Computed values

Within r2SCAN0, MgSc₂O₄ (No. 227) is found to have a V/N of 11.8 Å3/atom.
Within r2SCAN meta-GGA, BaBi₃Fe₃TiO₁₂ (No. 1) is found to have a V/N of 13.4 Å3/atom.
Y7InV8O32 (I-4) was studied in r2SCAN meta-GGA, where its V/N equals 11.7 Å3/atom.
Within r2SCAN meta-GGA, Bi₂MgO₄ (No. 12) is found to have a V/N of 15.0 Å3/atom.
Ti₄CoN₂ (No. 63) was studied in r2SCAN meta-GGA, where its V/N equals 11.7 Å3/atom.
Within r2SCAN meta-GGA, CaBi4O9 (P2/c) is found to have a V/N of 14.7 Å3/atom.
CaCeAg₄ (No. 44) was studied in r2SCAN meta-GGA, where its V/N equals 23.5 Å3/atom.
Hf3Te (I-4) was studied in r2SCAN+rVV10, where its V/N equals 21.8 Å3/atom.
Cu₂InAlS₄ (No. 121) was studied in r2SCAN meta-GGA, where its V/N equals 19.7 Å3/atom.
Ba7SrBi16O48 (P-31m) was studied in r2SCAN meta-GGA, where its V/N equals 17.3 Å3/atom.
B1 lead monosulfide was studied in vdW-DF3-opt2, where its V/N equals 26.4 Å3/atom. As measured, it has a volume of 26.15 Å³/atom (diffraction).
Within r2SCAN+rVV10, TlSrCl₃ (No. 62) is found to have a V/N of 31.2 Å3/atom.
Within r2SCAN0, Ag₈Bi₇TiF₃₂ (No. 139) is found to have a V/N of 14.7 Å3/atom.
Within r2SCAN+rVV10, SrWN₃ (No. 14) is found to have a V/N of 16.9 Å3/atom.
Cs₃CoBr₅ (No. 140) was studied in r2SCAN+rVV10, where its V/N equals 37.5 Å3/atom. In the lab, Cs3CoBr5 (I4/mcm) shows a volume of 37.39 Å³/atom (diffraction).
Sc₂Pd₂In (No. 136) was studied in r2SCAN meta-GGA, where its V/N equals 19.0 Å3/atom.